| compound | space group | functional | ΔH_f [eV/atom] | experiment |
|---|---|---|---|---|
| Cs2NiPt3Ge4 | P1 | r2SCAN | -0.4 | - |
| Fr6ScSb3 | P21/m | r²SCAN+rVV10 | -0.6 | - |
| trigonal TaW10Mo3As | P3m1, trigonal | r2SCAN | 0.0 | - |
| InReO4 | I41/a | r2SCAN | -1.6 | - |
| AlVO4 | Cmcm | r²SCAN+U | -2.8 | - |
| orthorhombic BaGeC | Immm, orthorhombic | r²SCAN+rVV10 | -0.5 | - |
| triclinic Ti7Ge16WO48 | P1, triclinic | HSE06 | -2.1 | - |
| VF4 | P21/c | r²SCAN+U+rVV10 | -3.0 | formation enthalpy = -335.4 kcal/mol, or -2.909 eV/atom (298 K) |
| tetragonal LaSc2TlN | P4/mmm, tetragonal | r2SCAN | -1.0 | - |
| orthorhombic Cs4In3AlSi2P8 | P222, orthorhombic | r²SCAN+rVV10 | -0.5 | - |
| orthorhombic Y2Ge3 | Fmmm, orthorhombic | r2SCAN | -0.8 | - |
| tetragonal YHf2Ir2 | I4/mmm, tetragonal | r2SCAN | -0.9 | - |
| hexagonal Pt4Cu3 | P6_3/mmc, hexagonal | r2SCAN | -0.1 | - |
| cubic PaCo4In | F-43m, cubic | r2SCAN | -0.1 | - |
| monoclinic Gd8RhTa7O32 | C2, monoclinic | r2SCAN | -3.3 | - |
| monoclinic Ag6Re2O8TeSe | P2_1, monoclinic | r2SCAN | -0.9 | - |
| trigonal CsMg2SbTe | P-3m1, trigonal | HSE06+D3 | -0.8 | - |
| monoclinic TaRuTe4 | C2/m, monoclinic | r2SCAN | -0.4 | - |
| orthorhombic BWO (Bi2WO6) | P2_12_12_1, orthorhombic | r2SCAN | -1.8 | Bi2WO6 (Pca21): formation enthalpy = -1441 kJ/mol (oxide-melt solution calorimetry) |
| Co8TiSe18 | R-3m | r²SCAN+rVV10 | -0.4 | - |
| cubic Sc4C3 | I-43d, cubic | HSE06 | -0.6 | - |
| CsLa3SnTe3 | P2/m | r²SCAN+rVV10 | -1.6 | - |
| Rb2PtP2 | Cmcm | r²SCAN+rVV10 | -0.6 | - |
| triclinic BiScO4 | P-1, triclinic | r²SCAN+rVV10 | -2.2 | - |